Computed values

| compound | space group | experiment | functional | remark | result |
|---|---|---|---|---|---|
| FeGaIrO6 | Cmmm, no. 65 | - | r²SCAN+U | - | largest atomic magnetic moment 3.86 Bohr magnetons; abs((N_↑ − N_↓)/(N_↑ + N_↓)) at EF 76 %; FM stabilisation energy against the most favourable competing order 18 meV per magnetic atom |
| BaCuF5 | C2/c, no. 15 | - | r²SCAN | - | largest atomic magnetic moment 1.18 Bohr magnetons; magnetisation μ0M 0.00 T; FM stabilisation energy against the most favourable competing order -84 meV per magnetic atom |
| NiPt2Y | P63/mmc, no. 194 | - | r²SCAN | - | largest atomic magnetic moment 0.84 Bohr magnetons; magnetisation μ0M 0.16 T; abs((N_↑ − N_↓)/(N_↑ + N_↓)) at EF 36 %; FM stabilisation energy against the most favourable competing order 8.9 meV per magnetic atom |
| Cl6CuFeRb2 | Fm-3m, no. 225 | - | r²SCAN+rVV10 | - | largest atomic magnetic moment 3.85 Bohr magnetons; magnetisation μ0M 0.00 T; FM stabilisation energy against the most favourable competing order -74 meV per magnetic atom |
| Ca2CuO3 | Immm | ordered moment 0.09 μB (quasi one-dimensional corner-sharing Cu-O chain structure, single crystal, for Cu, zero-field muon spin relaxation) | GGA-PBEsol | - | largest atomic magnetic moment 0.21 Bohr magnetons; magnetisation μ0M 0.00 T; FM stabilisation energy against the most favourable competing order -5 meV per magnetic atom |
| lepidocrocite (FeO2H) | Cmcm | FeO2H (Pnma): ordered moment 3.8 μB (powder, for Fe, quoted from Bocquet and Kennedy); FeO2H (goethite, Pnma): saturation magnetisation 0.0025 T (weak parasitic ferromagnetism, approximate) | r²SCAN+U | - | largest atomic magnetic moment 3.96 Bohr magnetons; magnetisation μ0M 0.00 T; FM stabilisation energy against the most favourable competing order -110 meV per magnetic atom |
| AgMoF6 | P42/mcm | - | r²SCAN+U | the magnetic order is undecided | largest atomic magnetic moment 0.54 Bohr magnetons; magnetisation μ0M 0.10 T; FM stabilisation energy against the most favourable competing order 0.0 meV per magnetic atom |
| Ac2CrMoO6 | P21/m, no. 11 | - | r²SCAN+U | - | largest atomic magnetic moment 2.38 Bohr magnetons; magnetisation μ0M 0.00 T; FM stabilisation energy against the most favourable competing order -108 meV per magnetic atom |